## NbP in I41md, no. 109
r2SCAN results
elastic tensor component C44: 96.90 GPa
polycrystalline Poisson's ratio ν (Hill average): 0.266
vL (polycrystal): 7.276 km/s
polycrystalline transverse sound velocity: 4.106 km/s
Debye temperature (elastic): 538.4 K
experiment: C44 109 GPa (tetragonal non-centrosymmetric, single crystal, 77 K, ultrasound pulse-echo)

## AlAg2Co2Sb in P3m1, no. 156
PBE results
remark: doubtful
density of states within about 0.2 eV of the Fermi energy: 0.804 states/eV per atom

## PbCdSe2 in Cm, on the lattice of PbZnSe2
r2SCAN+rVV10 results
hole effective mass mh* harmonically averaged over directions: 0.257 m_0

## Mn2Cd2SeTe3 in P3m1, no. 156, +0.5% axial strain in the [1-100] direction
PBE results
magnetization M: 1.22 μB/atom

## TiHf2N3 in I4/mmm, no. 139
PBE results
ΔEf: -1.66 eV atom⁻¹

## ZnCd2N2 in I4/mmm, no. 139, -0.75% axial strain in the [110] direction
PBEsol results
avg. transverse strain εT: 0.296 %

## NiCo2Ge6 in P-3m1, no. 164, under 9 GPa
LDA results
unit-cell parameter a: 3.871 Å
length of lattice vector c: 9.408 Å
mass density: 8.330 g/cm3
mean NN distance: 2.342 Å
minimum first-shell distance around Ni: 2.373 Å
maximum first-shell bond length around nickel: 2.403 Å

## ScCd4 in I4/m, -3% uniaxial strain along [001]
PBEsol results
density of states at the Fermi level: 0.571 states/eV per atom
E_strain: 4.836 meV per atom
tension-positive uniaxial stress: -2.220 GPa